NaAsTe2 [P4/mbm]
functional: PET-MAD-S 1.6 (machine-learned potential)
remark: without LO-TO splitting
highest phonon wavenumber at q = 0 (without LO–TO splitting): 162 cm^-1

ZnSnO2 [P4mm]
functional: DFT-HSE06
calculated VBM–CBM gap: 2.23 eV

hexagonal ZnTe [P6_3mc, #186]
functional: PW91
hole eff. mass (directional harmonic avg.): 0.210 m_0
measured: ZnTe (phase not stated): hole mass 0.6 m_e (weighted average)

GaInPAs [R3m, #160]
functional: rSCAN
calculated min. direct gap: 0.417 eV

LiNbO3-type ZnTiO3 [R3c]
functional: LAK
calculated VBM–CBM gap: 3.42 eV
measured: ZnTiO3 (R-3): band gap 3.1 eV

MgZnSe2 [Imma]
functional: DFT-PBEsol
volume: 19.3 Å³/atom

YSi2NbO8 [I-4m2, #119]
functional: DFT-PBEsol
remark: doubtful
electron band mass: 2.12 m_0

AgAsO2 [C2, #5], +0.5% uniaxial strain along [001]
functional: DFT-PBEsol
longest center-to-vertex distance in the Ag coordination polyhedron: 2.596 Å
mean lateral strain ε_lat: -0.140 %

chromium molybdenum nitride CrMoN2 [Pmm2, #25], +2% biaxial strain in the (001) plane
functional: DFT-PBEsol
mean density of states in a window of roughly ±0.2 eV centred on EF: 0.688 states/eV per atom
mean Fermi velocity ⟨vF⟩: 3.303 10⁵ m/s

B2 HgMn
functional: DFT (LDA)
volume: 16.0 Å³/atom
measured: volume 18.38 Å³/atom (diffraction)

corundum-type In2O3 [R-3c, #167]
functional: SevenNet-0 (machine-learned potential)
total-energy difference E − E_Pbca: -11.70 meV/atom

niobium arsenide NbAs [I4_1md, #109]
functional: WC
bulk modulus K: 176 GPa
measured: bulk modulus 180 GPa (tetragonal, high-pressure XRD)

scandium indium nitride Sc5InN6 [P-3m1, #164]
functional: WC
remark: doubtful: the gap is so narrow that the bands may be inverted
electron band mass: 0.34 m_0

HfZrSe2Te2, two-dimensional crystal, on the lattice of ZrTiSe2Te2
functional: DFT-HSE06
remark: doubtful: this k-mesh is coarse for a metal
work function φ: 4.63 eV

WP2 [C2/m], at 4.5 GPa
functional: DFT-r2SCAN
mean density of states in a window of roughly ±0.2 eV centred on EF: 0.250 states/eV per atom

VPtS4 [P-3m1]
functional: DFT-PBEsol
calculated VBM–CBM gap: 0.00 eV